First-principles data

| Crystal | Symmetry | Method | Volume per atom [Å³ per atom] | experiment |
|---|---|---|---|---|
| TaNi2 | Fddd | GGA-PBE | 13.3 | TaNi2 (I4/mmm): volume 13.23 Å³/atom (diffraction) |
| K₂HfTe₃ | C2/m | GGA-PBE | 36.0 | - |
| LuAgF₄ | P6̄ | HSE | 12.7 | - |
| perovskite potassium magnesium fluoride | - | HSE | 12.8 | volume 12.67 Å³/atom (diffraction) |
| YMgAl | R3̄m | r²SCAN | 22.7 | - |
| rock salt vanadium monohydride | - | GGA-PBE | 7.7 | - |
| NaAl₂PS₆ | I4/mcm | r²SCAN | 25.6 | - |
| Li₃MoBr₆ | R32 | r2SCAN+D4 | 23.5 | - |
| Rb₂Be₂MnS₄ | C2/c | r²SCAN | 21.5 | - |
| In₃GaBr₄ | Cmcm | r2SCAN+rVV10 | 30.7 | - |
| W2Os | I4/mcm | GGA-PBE | 16.4 | - |
| K₃Li₄Fe₂S₆ | C2/m | r²SCAN | 20.9 | - |
| Cs₂ZrTe₃ | C2/m | GGA-PBE | 51.7 | - |
| Cs2LiVO4 | Cmc21 | GGA-PBE | 19.8 | volume 19.02 Å³/atom (diffraction) |
| Hf₂Re₂SiH₅ | P4/nmm | r²SCAN | 9.5 | - |
| NaOsO₃ | Fd3̄m | r²SCAN | 13.1 | - |